Simulation summary

compound & symmetry & system & functional & remark & electron work function [eV] & experiment \\
\hline
Nb3SiN & Cmcm & (110) surface, 9.4 Å film & r²SCAN & - & 3.8 & - \\
UNi2As2(100) slab & No. 129 & 6.2 Å thin film & GGA-PBEsol & - & 4.2 & - \\
D024 TiPt3(0001) slab & No. 194 & 6.7 Å thin film & vdW-DF3-opt1 & - & 5.4 & TiPt3 (Pm-3m): work function = 5.02 eV (single crystal, (111) face, ultraviolet photoelectron spectroscopy) \\
Pd5Ag & Cmmm & (010) surface, 17.6 Å film & HSE & - & 5.1 & - \\
RhCu2In & I-4m2 & (100) surface, 3.9 Å film & GAM & - & 4.1 & - \\
MnFe2Al3 & - & film with its surfaces parallel to the (101) planes, ~8 Å thick ({310} of the parent cubic lattice), outermost Al replaced by In & optB86b-vdW & - & 4.3 & - \\
Zr2AuAg(110) slab & No. 123 & 4.3 Å thin film & r2SCAN+SOC & - & 3.6 & - \\
BaMg2Ga6(100) slab & No. 71 & 8.6 Å thin film & r2SCAN+SOC & - & 3.7 & - \\
TaW2Mo8(110) slab & No. 12 & 4.1 Å thin film & GGA-PBEsol & - & 4.2 & - \\
Ti7Rh(100) slab & No. 71 & 6.1 Å thin film & vdW-DF3-opt2 & - & 3.8 & - \\
Ti2Al(10-10) slab & No. 189 & 13.0 Å thin film & GGA-PBEsol & - & 3.5 & - \\
ScCoBN & P4/nmm & (100) surface, 6.6 Å film & r²SCAN & - & 4.0 & - \\
MgScNi & - & film with its surfaces parallel to the (001) planes, about 8 Å thick, orientation given in the ordered crystal's axes, with zinc in place of the outermost magnesium & HSEsol+SOC & - & 3.5 & - \\
ScZnIn(11-20) slab & No. 186 & 6.7 Å thin film & HSE & - & 4.3 & - \\
ZrTiNbN3(010) slab & No. 15 & 4.7 Å thin film & GGA-PBEsol & - & 3.1 & - \\
AuCu4(101) slab & No. 139 & 10.7 Å thin film & r²SCAN & - & 4.6 & - \\
CaRuP(101) slab & No. 129 & 10.4 Å thin film & DFT-LDA & doubtful: the cells may differ in a second way, such as a distortion that only some of them made, so their differences needn't come from the stated change & 3.4 & - \\
FePt8 & - & film with its surfaces parallel to the (100) planes, ~8 Å thick ({110} of the parent cubic lattice), outermost Pt replaced by Pd & GGA-PBEsol & - & 4.8 & - \\
VMo2 & P21/m & (001) surface, 14.9 Å film & GGA-PBEsol & - & 4.2 & - \\
Mg2TiAu3 & P4/mmm & (110) surface, 8.9 Å film & mBEEF & - & 4.2 & - \\
SrCaSi4(100) slab & No. 119 & 4.3 Å thin film & HSE & - & 3.2 & - \\
Nb5Mn(110) slab & No. 123 & 9.0 Å thin film & HISS & - & 4.6 & - \\
Y3PtAl3Ge2(10-10) slab & No. 189 & 18.0 Å thin film & r2SCAN+D3(BJ)+SOC & - & 2.9 & - \\
La5NS4(11-20) slab & No. 166 & 6.0 Å thin film & HSE & - & 2.2 & - \\